{"formula": "CaIn4Pb5", "sg": "Cmmm", "case": "(100) surface", "xc": "r2SCAN", "electron work function [eV]": 3.86}
{"formula": "ScNb₄Te₄", "sg": "I4/m", "case": "(110) slab", "xc": "r2SCAN+rVV10", "electron work function [eV]": 4.08}
{"formula": "Hf5BN4", "sg": "I4/m", "case": "(001) surface", "xc": "r2SCAN", "electron work function [eV]": 2.60}
{"formula": "LiPt₂Be₂", "sg": "I4/mmm", "case": "(001) slab", "xc": "r2SCAN", "electron work function [eV]": 3.01}
{"formula": "MnCoP₄", "sg": "P2₁2₁2", "case": "(102) slab, treated as non-magnetic", "xc": "r2SCAN", "electron work function [eV]": 5.10}
{"formula": "PdHg", "sg": "P6₃/mmc", "case": "(10-12) slab", "xc": "r2SCAN", "electron work function [eV]": 4.65}
{"formula": "Ba₅Pd₄S", "sg": "P4₂/mmc", "case": "(001) slab", "xc": "PBEsol", "electron work function [eV]": 2.15}
{"formula": "Sc₂HfAu₆", "sg": "I4/mmm", "case": "(110) slab", "xc": "PBEsol", "electron work function [eV]": 4.43}
{"formula": "Ni₄Bi₃", "sg": "Cmcm", "case": "(021) slab, treated as non-magnetic", "xc": "r2SCAN+rVV10", "electron work function [eV]": 4.24}
{"formula": "OsAlP", "sg": "Aea2", "case": "(010) slab", "xc": "r2SCAN+rVV10", "electron work function [eV]": 4.44}
{"formula": "Ir₂B", "sg": "P6₃/mmc", "case": "(20-21) slab", "xc": "r2SCAN", "electron work function [eV]": 5.33}
{"formula": "ErNbRuOs", "sg": "F-43m", "case": "(110) slab", "xc": "r2SCAN", "electron work function [eV]": 3.94}
{"formula": "Lu₂Sc₂C₃", "sg": "I2₁3", "case": "(100) slab", "xc": "r2SCAN", "electron work function [eV]": 3.06}
{"formula": "ScPtAl", "sg": "Cmcm", "case": "(010) surface", "xc": "r2SCAN+rVV10", "electron work function [eV]": 2.43}
{"formula": "SnGe", "sg": "R-3m", "case": "(01-12) surface", "xc": "r2SCAN", "electron work function [eV]": 4.59}
{"formula": "Fe₂CoNi", "sg": "P2/m", "case": "(001) slab", "xc": "r2SCAN", "electron work function [eV]": 4.78}
{"formula": "In₈GeO₈", "sg": "Fm-3m", "case": "(331) slab", "xc": "PBEsol", "electron work function [eV]": 4.44}
{"formula": "ScNb3O6", "sg": "P6322", "case": "(0001) surface", "xc": "r2SCAN", "electron work function [eV]": 2.55}
{"formula": "WMo₂Tc₃Al", "sg": "P4₂/mmc", "case": "(001) slab", "xc": "r2SCAN", "electron work function [eV]": 4.49}
{"formula": "ZnBeP2ON4", "sg": "Cmc21", "case": "(010) surface", "xc": "r2SCAN", "electron work function [eV]": 5.56}
{"formula": "PtSn₄", "sg": "Ccce", "case": "(010) slab", "measured": "PtSn4 (orthorhombic PtSn4, Ccce): work function 4.7 eV (film, (010) face, photoemission secondary electron cut-off)", "xc": "r2SCAN", "electron work function [eV]": 4.20}
{"formula": "Ti2GeSi3", "sg": "C2221", "case": "(130) surface", "xc": "r2SCAN", "electron work function [eV]": 4.14}
{"formula": "CoNiBe₂", "sg": "P4/mmm", "case": "(102) slab, treated as non-magnetic", "xc": "r2SCAN", "electron work function [eV]": 4.40}
{"formula": "Na₂Pt₃Sb", "sg": "P6₃/mmc", "case": "(0001) slab", "xc": "r2SCAN", "electron work function [eV]": 3.37}
{"formula": "Pt₃Ge₂Te", "sg": "Pnma", "case": "(031) slab", "xc": "r2SCAN+rVV10", "electron work function [eV]": 4.83}
{"formula": "Ac₅InTe₄", "sg": "I4/m", "case": "(001) slab", "xc": "r2SCAN+rVV10", "electron work function [eV]": 2.81}
{"formula": "TiTa₅W₅B₂", "sg": "Amm2", "case": "(110) slab", "xc": "r2SCAN", "electron work function [eV]": 4.78}
{"formula": "Sc₂GaAl", "sg": "Fm-3m", "case": "(210) slab", "xc": "r2SCAN+rVV10", "electron work function [eV]": 3.83}
{"formula": "Nb₃C", "sg": "Pmmn", "case": "(100) slab", "xc": "r2SCAN", "electron work function [eV]": 4.36}
{"formula": "Ta6AlSn", "sg": "Pm-3", "case": "(210) surface", "xc": "PBEsol", "electron work function [eV]": 4.39}
{"formula": "FeCoB", "sg": "Fmmm", "case": "(131) slab", "xc": "r2SCAN", "electron work function [eV]": 4.73}
{"formula": "Tl₃TaS₂", "sg": "P-6m2", "case": "(0001) slab", "xc": "r2SCAN+rVV10", "electron work function [eV]": 2.93}